Au3AgIn2 (P3m1) by PBEsol -> volume 19.0 Å³/atom
ordered GaTe0.5S0.5 (P4/mmm, #123) by HSEsol -> theoretical energy band gap 0.00 eV
MgHg2STe2 (P3m1, #156) by SG4 -> C44 11.31 GPa, ν (Hill average) 0.356, longitudinal acoustic velocity (polycrystalline average) 3.058 km s⁻¹, isotropic aggregate V_S 1.446 km s⁻¹, Debye temperature derived from elastic moduli 155.2 K
HfSSe (P6_3mc, #186) by r2SCAN+rVV10 -> ρ 6.680 g/cc, average nearest-neighbour interatomic distance 2.580 angstrom, a 3.686 angstrom, length of lattice vector c 12.23 angstrom, mean distance between the hafnium site and the 6 closest atoms 2.602 angstrom
chalcopyrite CdGeP2 (I-42d), +2.4% biaxial strain in the (110) plane by HSE06 -> volume 23.2 Å³/atom; vs measured: unstrained CdGeP2 (I-42d): volume 22.15 Å³/atom (diffraction)
SrAuO2 (C2/m, #12), -0.5% [010] uniaxial strain by WC -> volume 15.5 Å³/atom
EuCo4P3 (P4/mmm, #123), +1% biaxial strain parallel to (001) by HSE06 -> volume 13.7 Å³/atom
SbOCl (P4/nmm), on the lattice of SbOBr by HSE06+D3 -> theoretical energy band gap 2.78 eV
LiYTi2O6 (R3), -0.5% uniaxial strain along [11-20] by HSE06 -> theoretical energy band gap 4.84 eV
FePd9Zn2 (P4/mmm, #123) by PBEsol+DMFT -> theoretical energy band gap 0.00 eV
SrSb4O6Br2 (I4/mmm, #139), +1.5% biaxial strain parallel to (001) by PBEsol -> theoretical energy band gap 0.00 eV
SiC2N4 (Pn-3m) by HSE06 -> volume 20.9 Å³/atom
VPt7 (Fm-3m, #225) by WC (remark: doubtful) -> net magnetic moment μ 0.16 μB per atom
PtAuSn6 (R-3, #148) by PET-OMAD-S (machine-learned potential) -> volume 24.6 Å³/atom
PdPtGe (P6_3mc, #186), (0001) biaxial strain, ε_∥ = +2.4%, ε_⊥ = 0 by MACE-MPA-0 (machine-learned potential) -> strain energy 19.45 meV/atom, ⟨σ_∥⟩ (tension positive) 7.449 GPa
SrTaO2 (C2/m, #12) by vdW-DF-C09 -> E_f -2.19 eV per atom
AuIn2 (Pnma, #62), +1% biaxial strain parallel to (010) by r2SCAN -> theoretical energy band gap 0.00 eV; vs measured: unstrained AuIn2 (Fm-3m): band gap 0 eV (a metal, no gap)
rock-salt ZnO (Fm-3m) by PBEsol -> volume 9.7 Å³/atom; vs measured: ZnO (P63mc): volume 11.90 Å³/atom (293 K, diffraction)
W3Au (Pm-3n, #223), -1.6% [111] uniaxial strain by AM05 (remark: doubtful) -> electronic DOS in a window of about ±0.2 eV centered on the Fermi energy 0.606 states/eV per atom, strain energy 1.532 meV/atom
CdO (Fm-3m, #225) by optPBE-vdW -> theoretical energy band gap 0.00 eV; vs measured: optical gap 2.3 eV (direct)
Na2InBO4 (I-4, #82) by SevenNet-l3i5 (machine-learned potential) -> Hill shear modulus 31.02 GPa, Hill-averaged Young's modulus 82.62 GPa, C11 155.6 GPa, C12 42.53 GPa, C13 74.55 GPa, C33 78.01 GPa
Y4BiS3 (I4/mmm, #139) by HSE06 -> wavenumber of the lowest-lying optical phonon at the Brillouin zone centre (negative if imaginary) 49.26 cm^-1
Ni7GaAs2 (I4/mmm, #139) by PBEsol -> electronic DOS in a window of about ±0.2 eV centered on the Fermi energy 0.457 states/eV per atom
Cd2PbSiP4 (I-42m) by GAM (remark: doubtful: it includes the strain energy of another functional's geometry) -> E_f 0.11 eV per atom